Computed values

When ScGaAl2N4 [P-42m, no. 111] is calculated with PET-MAD-S 1.6 (machine-learned potential), the ΔHf is -1.38 eV/atom. When RbKP2F8 [C2, no. 5] is calculated with r²SCAN, the ΔHf is -2.66 eV/atom. We ran HSE on ScRh2PtB [P4/mmm, no. 123] (remark: doubtful: it includes the strain energy of another functional's geometry) and found that its ΔHf is -1.02 eV/atom. We ran GGA-PBEsol on Fe4Sn3 [I4/mmm, no. 139] and found that its ΔHf is 0.13 eV/atom. We ran DFT-LDA on YSc2Rh3Ni3In3 [Imm2, no. 44] (remark: doubtful: it includes the strain energy of another functional's geometry) and found that its ΔHf is -0.58 eV/atom. We ran SevenNet-l3i5 (machine-learned potential) on YCuNiB2C [I-4m2, no. 119] and found that its ΔHf is -0.42 eV/atom. We ran rev-vdW-DF2 on K2LiGaF6 [Fm-3m, no. 225] and found that its ΔHf is -2.94 eV/atom. We ran SCAN on MgNiAgIn [F-43m, no. 216] and found that its ΔHf is -0.15 eV/atom. We ran HSE on CsMgBeI5 [P1, no. 1] and found that its ΔHf is -1.21 eV/atom. When ordered Mg0.5Zn0.5S [Pmc21, no. 26] is calculated with HSE, the ΔHf is -1.24 eV/atom. When BaEu4Na [P4/mmm, no. 123] is calculated with r²SCAN, the ΔHf is 0.01 eV/atom. When TaNi [P4/nmm] is calculated with HSE, the ΔHf is -0.26 eV/atom. When InGa6Sb7 [I-4m2, no. 119] is calculated with r²SCAN, the ΔHf is -0.22 eV/atom. When AgIn2AsS2 [I-4m2, no. 119] is calculated with SCAN (remark: doubtful: it includes the strain energy of another functional's geometry), the ΔHf is -0.45 eV/atom. We ran r²SCAN on LiInS2 [I41/amd, no. 141] and found that its ΔHf is -1.07 eV/atom. We ran HSE on Ta2O3 [C2/c] (remark: doubtful: it includes the strain energy of another functional's geometry) and found that its ΔHf is -2.30 eV/atom. When EuLaZn3In [P3m1, no. 156] is calculated with r²SCAN, the ΔHf is -0.42 eV/atom. Measurements on KNO2 (rhombic) find a formation enthalpy of -88.39 kcal/mol, or -0.9582 eV/atom (298 K). We ran r²SCAN on KNO2 [Amm2, no. 38] and found that its ΔHf is -0.98 eV/atom. We ran r²SCAN on Ag2Pb2Se3 [C2/m] and found that its ΔHf is -0.39 eV/atom. When Ir3Si2 [P-3m1, no. 164] is calculated with GGA-PBEsol, the ΔHf is -0.65 eV/atom. When Ga2AlIn2N5 [R3m, no. 160] is calculated with HSE, the ΔHf is -0.39 eV/atom. We ran HSE on Rb2GeClBr3 [Immm] and found that its ΔHf is -1.44 eV/atom. When PdGa (P213) is measured, the formation enthalpy is -143 kJ/mol (give or take 0.024, by high-temperature direct synthesis calorimetry). When B20 PdGa is calculated with rSCAN (remark: doubtful: it includes the strain energy of another functional's geometry), the ΔHf is -0.67 eV/atom. We ran SCAN on Ti2Cu3Ag [P-6m2, no. 187] (remark: doubtful: it includes the strain energy of another functional's geometry) and found that its ΔHf is -0.06 eV/atom.